- LaPtSi2 [Cmcm]: r²SCAN reflectivity for light of wavelength 450 nm 44 %, reflectivity for light of wavelength 550 nm 48 %, reflectivity for light of wavelength 633 nm 49 %, reflectivity for light of wavelength 650 nm 49 %
- Ba2V2O7 (barium pyrovanadate) [P-1]: r²SCAN stiffness coefficient c24 -0.7 GPa, stiffness coefficient c25 4.6 GPa, stiffness coefficient c26 -2.4 GPa, stiffness coefficient c34 4.8 GPa, stiffness coefficient c35 3.9 GPa, stiffness coefficient c36 -7.0 GPa
- ZrSnS3 [Pnma]: HSE computed minimum direct energy gap 1.52 eV, computed band gap with SOC 1.52 eV, computed lowest direct bandgap including spin-orbit interaction 1.52 eV [expt.: band gap 1.16 eV (powder, optical measurement)]
- BaPtS6 [P-1]: r²SCAN+rVV10 V/N 29.1 A^3/atom
- Zr2V3Si [P63/mmc]: r²SCAN volume-specific absorption cross-section σ_abs/V of a small sphere in H₂O (400–700 nm) 13 μm²/μm³, volume-specific absorption cross-section σ_abs/V of a small sphere in H₂O (700–1350 nm) 4.3 μm²/μm³
- ZrPtSi [Pnma]: r²SCAN CIELAB lightness 76, CIELAB a* (+ red, − green) 3, CIE b* 3, CIELAB chroma 4
- BaSc2S3 [P-3m1]: r²SCAN DOS(E_F) 0.45 per eV per atom
- MgRh2ZnGa2 [P-3m1]: r²SCAN incompressibility 137 GPa
- Y4InGa3 [Pmm2]: r²SCAN net spin moment 0.12 μ_B/atom
- ZrNi2Ir [P4/mmm]: r²SCAN (remark: metallic, and in good metals electrons carry most of the heat) bulk modulus divided by modulus of rigidity 2.09, longitudinal sound velocity v_L 5.38 km/s, shear wave velocity 2.91 km/s, Debye-averaged speed of sound 3.24 km/s, Debye temperature 403 K, κ_min 1.1 W m-1 K-1
- C24H20Br2N2O4 [P-1]: r²SCAN+rVV10 stiffness coefficient c44 7.1 GPa, stiffness coefficient c55 10.7 GPa, stiffness coefficient c66 6.5 GPa, stiffness coefficient c14 -0.4 GPa, stiffness coefficient c15 2.7 GPa, stiffness coefficient c16 -0.4 GPa
- CdI2-type cobalt(II) bromide: r²SCAN+U+rVV10 shifted to the HSE06 gap direct optical absorption onset E_onset at 1 μm⁻¹ 3.87 eV, computed absorption threshold measured from the band-gap energy 0.33 eV, direct optical absorption onset E_onset at 10 μm⁻¹ 4.10 eV, α_direct at λ = 589 nm 0.00 per μm, ideal solar conversion efficiency of a 0.5 micron thick PV cell without phonon-assisted absorption 0.2 %
- PaO(PO4) [C2/c]: r²SCAN energy offset between the first and second valence bands 0.24 eV
- KHgF [P4/nmm]: r²SCAN+rVV10 m_e* (DOS) 1.6 m_e, 300 K effective density of conduction-band states N_C 4.9e+19 cm^-3, energy of the next conduction band above the lowest one 1.38 eV, valence-band hole effective mass 0.30 m_e, hole DOS effective mass 3.8 m_e, valence band effective density of states N_v at room temperature 1.9e+20 cm^-3
- Hf2IrGe [P21/m]: r²SCAN Im ε_inter at ħω = 3 eV 13, Im ε_inter at ħω = 5 eV 12
- CoSb2O6 (cobalt antimonate) [P-31m]: r²SCAN+U G 65.7 GPa, Young's modulus 171 GPa, Poisson's ratio 0.30, density ρ 6.32 g/cm³, inverse volume compressibility 132 GPa, universal elastic anisotropy index 0.71
- Sm(SeO3)Cl [Pnma]: r²SCAN m*_h,a 3.4 m_e, hole eff. mass (c direction) 7.8 m_e, m*_h,b 9.5 m_e
- Sr2Ag5Ga3 [P-4m2]: r²SCAN Im ε_inter at ħω = 3 eV 5.6, Im ε_inter at ħω = 5 eV 4.8
- Fe4RhIr [C2/m]: r²SCAN Drude plasma frequency 5.58 eV, RMS Fermi velocity 5.47 ×10⁵ m/s, bulk resistivity × electron mean free path 10.7 ×10⁻¹⁶ Ω m², lowest free-carrier plasma energy 5.25 eV, max. plasma freq. 5.84 eV, product of resistivity and electron mean free path along the most favourable axis 9.51 ×10⁻¹⁶ Ω m²
- CaScCr2O8 [I-4m2]: r²SCAN+U reflectivity for light of wavelength 450 nm 22 %, reflectivity for light of wavelength 550 nm 19 %, reflectivity for light of wavelength 633 nm 18 %, reflectivity for light of wavelength 650 nm 18 %
- (NH4)2SeBr6 [Fm-3m]: r²SCAN+rVV10 ΔH_f -0.48 eV per atom
- C6H7N3O [C2/c]: r²SCAN+rVV10 V/N 8.6 A^3/atom [expt.: volume 9.77 Å³/atom (292 K, diffraction)]
- Pu2TeF3 [C2/m]: r²SCAN V/N 19.4 A^3/atom
- YPaN2Te [I4mm]: r²SCAN effective mass of holes in the a–b plane 0.35 m_e, hole eff. mass (c direction) 1.0 m_e
- Ti2NbAl3 [Cmmm]: r²SCAN resistivity × MFP, worst axis 12.3 ×10⁻¹⁶ Ω m²
- double perovskite Ca2FeOsO6 [P21/c]: r²SCAN+U incompressibility 180 GPa
- Ru2VSi [Fm-3m]: r²SCAN net spin moment 0.00 μ_B/atom
- Rb2UPu2Se6 [C2/m]: r²SCAN+rVV10 shifted to the HSE06 gap computed absorption threshold measured from the band-gap energy 0.04 eV, direct optical absorption onset E_onset at 10 μm⁻¹ 2.11 eV, α_direct at λ = 589 nm 9.8 per μm, ideal solar conversion efficiency of a 0.5 micron thick PV cell without phonon-assisted absorption 25.3 %
- ScTi4Fe5 [P4/mmm]: r²SCAN scandium 3d density of states at the Fermi energy per eV per scandium atom 0.13, titanium 3d density of states at the Fermi energy per eV per titanium atom 0.097, iron 3d density of states at the Fermi energy per eV per iron atom 0.15
- C4H4CdN4O6 [P21/c]: r²SCAN+rVV10 main component V_zz of the EFG tensor at Cd -8.99 ×10²¹ V/m², EFG asymmetry parameter η at the Cd site 0.15
- BaSrMgAg [F-43m]: r²SCAN 5p orbital population per Ba atom (occupied states) 6.0, occupied Ba 5p band center relative to the Fermi level -14.07 eV, 4d orbital population per Ag atom (occupied states) 9.9, occupied Ag 4d band center relative to the Fermi level -4.47 eV
- C16H14BrNO4 [P21]: r²SCAN+rVV10 energy offset between the first and second valence bands 0.00 eV